Calculated properties

orthorhombic ordered Mg0.5Zn0.5F2 (Cmmm, orthorhombic)
functional: PET-MAD-S 1.6 (machine-learned potential)
average volume per atom: 11.2 Å^3/atom

orthorhombic LaNaO6Zr2 (Pmm2, orthorhombic), external pressure of 6 GPa
functional: PBE
average volume per atom: 13.8 Å^3/atom

MnAl2O4 spinel (Fd-3m)
functional: PBEsol
effective mass of electrons: 0.37 m_0

trigonal S3SeSnV (P3m1, trigonal), applied [11-20]–[1-100] shear of +3.6%
functional: LDA
net spin moment: 0.17 μB per atom

K2TiF6 (P-3m1)
functional: r2SCAN
remark: doubtful
hole eff. mass (directional harmonic avg.): 5.740 m_0

tetragonal Bi (P4/nmm, tetragonal)
functional: optB88-vdW
average volume per atom: 35.0 Å^3/atom
measured: Bi (R-3m): volume = 34.99 Å³/atom (4 K, diffraction)

monoclinic GeIrPtSi (Pm, monoclinic), biaxial ε∥ = +1.2%, (001) plane
functional: PBE
lattice parameter along the a axis: 5.593 Å
lattice parameter b: 3.678 Å
c-axis length: 6.149 Å
mass density: 12.81 g/cm3
mean nearest-neighbor separation: 2.449 Å
shortest Si–neighbor distance in the first coordination shell: 2.405 Å

zincblende MgSe (F-43m, cubic)
functional: PET-OMat-S (machine-learned potential)
bulk elastic modulus: 45 GPa
measured: MgSe (Fm-3m): bulk modulus = 62.8 GPa (powder, energy-dispersive X-ray diffraction under pressure)

monoclinic C4Hf2NbTa (C2/m, monoclinic)
functional: r2SCAN
average volume per atom: 11.8 Å^3/atom

monoclinic S5Se3Sn2Zr2 (Pm, monoclinic)
functional: LDA
average volume per atom: 22.6 Å^3/atom

wurtzite MgTe, biaxial ε∥ = -2.4%, (0001) plane
functional: LDA
average volume per atom: 32.2 Å^3/atom
measured: unstrained MgTe (P63mc): volume = 33.00 Å³/atom (diffraction)

rhombohedral FeInLa2O6 (R-3, rhombohedral)
functional: r2SCAN
computed band gap: 1.41 eV

orthorhombic PdSe2 (Pbca, orthorhombic)
functional: vdW-DF-cx
average volume per atom: 20.2 Å^3/atom
measured: volume = 21.20 Å³/atom (diffraction)

Pb2ZrNbO6 (P4/mmm), -1.5% uniaxial strain along [110]
functional: PBEsol
average volume per atom: 13.6 Å^3/atom

tetragonal Ge2NaZn2 (I4/mmm, tetragonal)
functional: PBEsol
wavenumber of the lowest-lying optical phonon at the Brillouin zone centre (negative if imaginary): 50.87 cm⁻¹

wurtzite AlAs (P63mc), -3.6% uniaxial strain along [11-20]
functional: GW (G₀W₀@PBE)
computed minimum direct energy gap: 2.394 eV
measured: unstrained AlAs (zincblende, F-43m): smallest direct gap = 3.03 eV (300 K, excitonic gap, photoluminescence)